Computed values

TiNaKO3 (space group C2/c) by DFT-PBEsol → lattice constant a 5.761 Å, lattice constant b 10.99 Å, lattice constant c 5.441 Å
Zn3Hg2MgS6 (space group Cm), V_S^0 defect (site 5 of 6), pure-element reservoirs, 24-atom supercell by PBE+D3 (remark: doubtful: it includes the strain energy of another functional's geometry) → defect formation energy 2.0 eV
(110)-oriented Ni2CoFe surface (space group Pmmm), t_film = 6.0 Å by DFT-PBEsol → surface energy 2.4 J/m²
Ga2TeSe (space group P-3m1), sheet, 1 layer by PBE+D3(BJ) → cleavage energy 0.3 J/m²
CoCuAl2, (110) film, about 10 Å thick, with Sn for the outermost Al by DFT-PBE → density of states within about 0.2 eV of the Fermi level 0.543 states/eV per atom
ordered MoS0.5Se1.5 (space group P3m1), -0.75% biaxial strain in the (0001) plane by GFN1-xTB (tight binding) → calculated widest gap near the Fermi level 1.040 eV, calculated gap between filled and empty levels 1.040 eV
rock salt SnAs, P_As defect, site fraction 1/16 by DFT (r2SCAN) → density of states within about 0.4 eV of the Fermi level 0.334 states/eV per atom
Sn2Si3C4Ge (space group R3m) by MACE-MPA-0 (machine-learned potential) → energy of formation 0.4 eV per atom
(110)-oriented ordered Hf0.5Ti0.5O2 surface (space group Pmc21), t_film = 3.6 Å by DFT-PBEsol → calculated band gap 3.9 eV [experiment: Hf0.5Ti0.5O2 (orthorhombic, Pbcn): optical gap = 3.42 eV (film, annealed, indirect allowed transition, XPS Hf:Ti 0.38:0.62, optical absorption)]
(11-20)-oriented alpha-AlLiO2 surface (space group R-3m), t_film = 9.8 Å by DFT-PBE → electron affinity 2.3 eV
AlGa5N3P3 (space group P3m1), Si_N defect (next to 3 Al and 1 Ga), site fraction 1/9 by DFT (r2SCAN) (remark: doubtful) → substitution energy 2.8 eV
(100)-oriented monoclinic GaInO3 surface (space group C2/m), t_film = 19.1 Å by DFT-PBEsol → ionization potential 6.7 eV
VO2(B) (space group C2/m), (100) surface, 5.7 Å film by DFT-PBEsol → work function 5.1 eV [experiment: VO2 (P21/c): work function = 4.81 eV]
BiNbLi2O6 (space group R-3) by MACE-MPA-0 (machine-learned potential) → elastic constant C44 79.16 GPa, Poisson's ratio (Hill average) 0.259, longitudinal speed of sound in a polycrystal 6.039 km/s, transverse speed of sound in a polycrystal 3.444 km/s, elastic Debye temperature 499.1 K
gamma-Ge3N4 (space group Fd-3m) by DFT-PBEsol → calculated band gap 1.9 eV
Mo3CP2 (space group R32) by MACE-MPA-0 (machine-learned potential) → energy of formation -0.3 eV per atom
ζ-Fe2N-type W2C by PET-OMAD-S (machine-learned potential) → volume 12 Å³ per atom
(010)-oriented ordered In0.25Al0.75As surface (space group Cm), t_film = 10.2 Å by DFT-PBEsol → calculated smallest direct gap 1.113 eV
Ti2CN (space group R-3m), O substituting for N, 25% O by DFT (LDA) → density of states within about 0.4 eV of the Fermi level 0.346 states/eV per atom
(110)-oriented tetragonal Zr2Cu surface, t_film = 11.3 Å by DFT-PBEsol → density of states within about 0.2 eV of the Fermi level 1.016 states/eV per atom
CrFe2 (space group Fmmm), (001) surface, 5.9 Å film by DFT-PBEsol (remark: not the ground state) → density of states within about 0.2 eV of the Fermi level 1.222 states/eV per atom, spin polarisation near the Fermi level -0.51 %, largest spin moment on one atom 1.937 μB
2H-WSSe by DFT-PBE → calculated band gap 0.8 eV [experiment: WSSe (P3m1): optical gap = 1.89 eV (film, 1 layer, 4 K, reflectance contrast and photoluminescence)]
Au2NiPd (space group P4/mmm) by DFT-PBE → elastic constant C12 144.5 GPa, elastic constant C13 155.0 GPa, elastic constant C33 165.8 GPa, elastic constant C44 76.06 GPa, largest spin moment on one atom 0.440 μB, Poisson's ratio (Hill average) 0.420
(001)-oriented NaCl-type LiBr surface, t_film = 16.2 Å by DFT-PBE (remark: doubtful: it includes the strain energy of another functional's geometry) → surface energy 0.1 J/m²
Zn3CdMg2S6 (space group P3m1), V_S^0 defect (site 2 of 6), pure-element reservoirs, 36-atom supercell by DFT (LDA) → defect formation energy 4.2 eV
(010)-oriented Al2AgNi surface (space group C2/m), t_film = 4.3 Å by vdW-DF → work function 4.1 eV
(100)-oriented PtIrO4 surface (space group P-421m), t_film = 4.6 Å by SevenNet-0 (machine-learned potential) → surface energy 0.9 J/m²
TiTaSiGe (space group Cm), (010) surface, 7.1 Å film by DFT-PBEsol (remark: doubtful: it includes the strain energy of another functional's geometry) → surface energy 2.0 J/m²
(100)-oriented CuLaSb2 surface (space group P4/nmm), t_film = 4.3 Å by PBE+D3 → density of states within about 0.2 eV of the Fermi level 0.417 states/eV per atom
MoWGe2Si2 (space group Amm2), Hf_W defect, 16.7% Hf-doped by AM05 → density of states within about 0.4 eV of the Fermi level 0.258 states/eV per atom
Zn3CdS2Se2 (space group Cmm2), V_Zn^0 defect (site 2 of 2), pure-element reservoirs, 32-atom supercell by DFT-PBEsol → defect formation energy 3.5 eV
wurtzite AlAs (space group P63mc), (10-10) surface, 10.4 Å film by DFT-PBEsol → mean distance to the nearest neighbour 2.424 Å, distance between the film's outermost nuclei 8.622 Å, shortest distance between two atoms 2.361 Å